DFT results

As measured, Cu2ZnSnS4 (kesterite, I-4) has a density of 4.56 g/cm³. According to r2SCAN, wurtzstannite Cu2ZnSnS4 has a mass density of 4.60 g cm⁻³, an E_hull (compound itself excluded from the hull) of 10 meV/atom and an energy of cohesion of 3.61 eV/atom.
At the r2SCAN level, tetragonal ordered BaZn2Sn0.5Si1.5 (space group P4mm) shows a volume per atom of 21.8 Å^3/atom.
At the r²SCANh level, tetragonal Sr24Ge7O36(CO4) (space group I-4m2) shows a formation energy from the elements of -2.75 eV/atom.
According to r2SCAN, the (210) surface of PtGa (space group P213) has a γ_surf of 1.30 J/m^2.
According to r²SCANh, Ag2CuPSe4 (space group I-4) has a volume per atom of 23.3 Å^3/atom.
According to r²SCAN+rVV10, trigonal NaCuMnTe2 (space group P3m1) has a formation energy from the elements of -0.59 eV/atom.
At the r2SCAN level, the orthorhombic Al2HfO5 (011) surface (space group Cmcm) shows an ionization potential (IP) of 6.77 eV.
At the r²SCAN+D4 level, trigonal GeSb4Se7 (space group P-3m1) shows a formation energy from the elements of -0.25 eV/atom.
At the HSE06 level, monoclinic Cu2GeSe2S (space group Cc) shows a calculated VBM–CBM gap of 0.66 eV.
At the r²SCAN+rVV10 level, orthorhombic HfTaB3 (space group Cmcm) shows a mass density of 12.45 g cm⁻³, an E_hull (compound itself excluded from the hull) of 183 meV/atom, an energy of cohesion of 7.62 eV/atom and a total density of states (TDOS) at EF of 0.16 per eV per atom.
According to r2SCAN, orthorhombic GdNiGe3 (space group Cmmm) has a net spin moment of 0.00 Bohr magnetons per atom.
According to r2SCAN, tetragonal Ga2SiTe (space group P-4m2) has a mass density of 4.76 g cm⁻³, an E_hull (compound itself excluded from the hull) of 37 meV/atom and an energy of cohesion of 3.34 eV/atom.
According to G0W0 from r²SCAN, with the vacuum from r²SCAN, the (110) surface of MgCdSi2P4 (space group I-4) has a G0W0 electron affinity of 4.03 eV and an IP (G0W0, most stable surface) of 6.34 eV.
At the HSE06 level, Nd2Hf2O7 (space group Fd-3m) (remark: 4f moments left out) shows a net spin moment of 0.00 Bohr magnetons per atom.
According to r²SCAN+rVV10, against HSE06's band edges, a rubidium substitutional on radium in orthorhombic ordered Ra2Ge0.5Si0.5S4 (space group Pmc21) has an acceptor level above the VBM of 0.72 eV, a distance of the deepest charge transition level from the closer band edge of 0.72 eV, a peak emission energy Eem of the defect of 2.09 eV and a defect capture barrier Eb (classical) of 1.29 eV.
At the r²SCAN, against HSE06's band edges level, a ruthenium substitutional on molybdenum in monoclinic ordered Ba1.75Sr1.25MoN4 (space group P21) shows a donor level below the CBM of 1.30 eV, an acceptor level above the VBM of 2.72 eV and a distance of the deepest charge transition level from the closer band edge of 1.30 eV.
At the r²SCAN+rVV10 level, orthorhombic K2Se5 (space group P212121) shows a net spin moment of 0.00 Bohr magnetons per atom.
According to r2SCAN, the rhombohedral La2ZnNiO6 (10-14) surface (space group R-3) (remark: on (10−14), C next to Ni, H to Ni and O) has a DFT-r2SCAN reaction barrier for CH4 dissociation starting from the free molecule and clean surface of 0.60 eV, a dissociation barrier of adsorbed CH4 (r2SCAN) of 0.75 eV and a r2SCAN transition-state energy for CH4 dissociation of 0.60 eV.
According to r2SCAN, Fe3Co3Si2 (space group R3m) has a mass density of 7.66 g cm⁻³, an E_hull (compound itself excluded from the hull) of -2 meV/atom, an energy of cohesion of 5.07 eV/atom and a total density of states (TDOS) at EF of 0.18 per eV per atom.
At the LDA level, monoclinic Nb3WSe8 (space group Cm) (compare: mixture) shows a volume in the local-density approximation of 20.14 Å^3/atom, an E_form calculated within the LDA of -0.820 eV/atom and a LDA max. site moment of 0.00 μ_B.
At the r2SCAN level, monoclinic Cu2HgSiSe3S (space group Cm) shows a mass density of 5.99 g cm⁻³, an E_hull (compound itself excluded from the hull) of 11 meV/atom and an energy of cohesion of 3.32 eV/atom.
At the RPBE level, the cubic ZnMn2S4 (100) surface (space group Fd-3m) shows an adsorption energy of atomic hydrogen at the GGA-RPBE level of -0.09 eV, an adsorption energy of atomic chlorine at the GGA-RPBE level of 0.14 eV and a ΔE_H* − ΔE_Cl* (RPBE) of -0.23 eV.
Experiment gives NaLuS2 (R-3m) a volume of 21.69 Å³/atom (300 K, diffraction). According to r²SCAN+rVV10, NaLuS2 (space group R-3m) has a volume per atom of 21.3 Å^3/atom.
According to r²SCAN+rVV10, orthorhombic SrZnO2 (space group Pnma) has an average electron effective mass of 0.35 m_0.